First-principles data

According to MACE-MPA-0 (machine-learned potential), Pb₂HfSnO₆ (Imm2) (remark: without LO-TO splitting) has a top zone-centre optical mode of 706 cm^-1. According to r2SCAN meta-GGA, CaCuSn (P4/nmm) (remark: without LO-TO splitting) has a top zone-centre optical mode of 195 cm^-1. At the DFT (PBEsol) level, PtCu₂Zn₃ (P4/mmm) (remark: without LO-TO splitting) shows a top zone-centre optical mode of 216 cm^-1. According to PET-OMAD-S (machine-learned potential), Hf₂C (Fd3̄m) (remark: without LO-TO splitting) has a top zone-centre optical mode of 637 cm^-1. At the MACE-MPA-0 (machine-learned potential) level, LaIrSiC (P4/nmm) (remark: without LO-TO splitting) shows a top zone-centre optical mode of 633 cm^-1. According to optB88-vdW, Cu3SbS4 (P-43m) (remark: without LO-TO splitting) has a top zone-centre optical mode of 294 cm^-1. Experiment gives Cu3SbS4 (I-42m) a highest zone-centre phonon of 340 cm⁻¹ (nanostructure, micro-Raman). According to r2SCAN meta-GGA, ordered Cd₀.₇₅Zn₀.₂₅S (R3m) (remark: without LO-TO splitting) has a top zone-centre optical mode of 327 cm^-1. According to r2SCAN+D3(BJ), BeSe (P4/nmm) (uniaxial [100] strain of -0.5%) (remark: without LO-TO splitting) has a top zone-centre optical mode of 622 cm^-1. When BeSe (F-43m) is measured, the highest zone-centre phonon is 501 cm⁻¹ (film, Raman scattering).